DFT results

* ScFePd6 [No. 225]: r²SCAN bulk modulus B 171 GPa
* Ag2WO4 [No. 2]: the study of doping limits (r²SCAN, against HSE06's band edges) n-type dopability limit below the conduction-band minimum (CBM) 1.20 eV, p-type doping limit relative to the valence band maximum 0.99 eV
* Sr4Ti3O10 [I4/mmm]: r²SCANh computed min. direct gap 3.46 eV, theoretical density 5.10 g/cm^3, energy relative to competing phases -1 meV per atom
* Ni2InGe [P21/c]: r²SCAN magnetization M 0.00 μ_B/atom
* Ca3Al2O6 [P21]: r²SCAN volume 13.7 Å³/atom; vs observed: Ca3Al2O6 (Pm-3m): volume = 13.43 Å³/atom (diffraction)
* RbScS2 [R-3m]: r²SCAN Wulff shape elongation 1.18, flatness of the equilibrium crystal shape 1, fraction of the Wulff shape covered by the predominant {hkl} family 95 %, weighted surface energy of the Wulff shape 0.34 J m⁻², nanoparticle formation energy (size 5 nm) -1.918 eV/atom, sphericity of the Wulff shape 0.81
* TiIr(101) slab [No. 123]: r²SCAN work function Φ 4.35 eV
* MgZn4O5 [Cmc21], neutral O vacancy: r²SCAN net moment change per monovacancy (ΔM_vac) 0.00 μB
* LiSO3F [C2/m]: r²SCAN ΔH_f -1.92 eV/atom
* Sc7TaB16 [P6/mmm], dilute Ta solute: r²SCAN dopant heat of solution ΔH_sol -3.09 eV, dissolution energy per dopant atom at saturation 0.07 eV, impurity relaxation volume Ω_rel -4.7 Å3
* Sc2SbS [No. 62]: r²SCAN ΔH_f -1.63 eV/atom
* BiSc24In7S48 [No. 146]: r²SCANh magnetization M 0.00 μ_B/atom
* InNbO4(010) slab [No. 13]: HSE06, as a correction to r²SCAN+rVV10 HSE06 ionization potential 7.95 eV, electron affinity χ calculated with HSE06 3.11 eV
* BaZn3Sn [No. 107]: r²SCAN bulk modulus B 50 GPa
* PdZnIn [No. 62]: r²SCAN+rVV10 magnetization M 0.00 μ_B/atom
* TiGeTe6(40-1) slab [No. 12]: r²SCAN+rVV10 E_surf 0.18 J m⁻²
* La4Ru2Cl [No. 166]: r²SCAN+rVV10 ΔH_f -0.76 eV/atom
* PrPt3Cu2 [P6/mmm]: RPBE ΔE_CO* (RPBE) -1.58 eV
* YZr2Sn [No. 63]: PBEsol volume 24.7 Å³/atom
* 2H-LaBr2: HSE06 computed energy band gap 1.17 eV
* Ag16Ge7O20(CO4) [No. 1]: HSE06 magnetization M 0.00 μ_B/atom
* ordered Mg0.75Hg0.25O [No. 221]: r²SCAN magnetization M 0.00 μ_B/atom
* MgTeO4 [No. 63]: r²SCAN ΔH_f -1.60 eV/atom
* AgAl7W12O48 [No. 1]: HSE06 computed energy band gap 2.03 eV
* SrSiO3 [No. 2], Fe_i: r²SCAN Fe binding energy (one added atom) -4.34 eV, effective volume of one added iron atom 14.8 Å3, change in the cell's net magnetic moment due to a single iron interstitial 2 μB
* Mn4GaAl [P-1]: r²SCAN volume 14.4 Å³/atom
* SiSe2(100) slab [No. 14]: r²SCAN+rVV10 IP 6.10 eV
* AgCu7Ga8O16 [No. 12]: r²SCANh ΔH_f -1.52 eV/atom
* Cu2ZnIn2S5 [No. 8], Ni_In: the study of a defect (r²SCAN, against HSE06's band edges) defect formation enthalpy at mid-gap E_F under the growth conditions most favourable to the defect 0.18 eV
* Sc2C(0001) slab [No. 164]: RPA, on RPBE's structures ΔE_ads of OH at the RPA level -2.77 eV
* ScMg2Au3 [No. 164]: r²SCAN bulk modulus B 100 GPa
* LaMgGa [P-62m], (11-21) surface: r²SCAN (remark: on the LaGa side of (11−21), with the saddle 0.15 eV below the gas) r²SCAN barrier height E_b for dissociative chemisorption of gaseous NH3 0.00 eV